Calculated properties

With PBEsol+DMFT, we obtain for TiIn₂AlO₆ [R3] (+2% (0001) biaxial strain) a theoretical band gap E_g of 0.00 eV.
Calculations on hexalithium uranate [R3̄m] with HSE06 yield a theoretical band gap E_g of 4.12 eV.
With HSE06, we obtain for PdPtSn₂S₆ [Cm] a theoretical band gap E_g of 1.96 eV.
With r2SCAN, we obtain for B₂CSe [I4̄2d] (fixed B₂CS cell) a theoretical band gap E_g of 0.98 eV.
With rev-vdW-DF2, we obtain for MoPt₃Se₈ [C2/m] a theoretical band gap E_g of 0.00 eV.
With HSE06+D3(BJ), we obtain for C₁₆F₈I₂ [P2₁/c] (at a pressure of 6 GPa) a theoretical band gap E_g of 2.62 eV.
With evGW0@r2SCAN, we obtain for Fe₂P₂N₃Br₃ [P1] (remark: doubtful) a theoretical band gap E_g of 0.61 eV.
Calculations on BeP2 [P21/c] with PBEsol0 yield a theoretical band gap E_g of 2.40 eV.
Calculations on ZnGaAsS [R3m] (+1.6% (0001) biaxial strain) with PBEsol yield a theoretical band gap E_g of 0.86 eV.
With PBEsol, we obtain for Sc₂O₂Se [P3̄m1] (fixed Tm₂O₂Se cell) a theoretical band gap E_g of 0.65 eV.
Calculations on Nb₂Pt₂Se₅Te₃ [P3m1] with HSE12s yield a theoretical band gap E_g of 0.00 eV.
With HSE06, we obtain for LiBrF₆ [R3̄m] a theoretical band gap E_g of 4.90 eV.
Calculations on ZnBiNO [P4/nmm] (at a pressure of 12 GPa) with LDA yield a theoretical band gap E_g of 0.86 eV.
Calculations on InGa₃Al₄As₈ [R3m] (fixed InGa₃Al₄P₈ cell) with HSE06 yield a theoretical band gap E_g of 1.46 eV.
With HSE06, we obtain for NiCo₂Ir₂ZnGa₂ [P4mm] a theoretical band gap E_g of 0.00 eV.
With HSE06, we obtain for MoNi₄ [I4/m] a theoretical band gap E_g of 0.00 eV. In experiments on it, the band gap is 0 eV (metallic, no gap).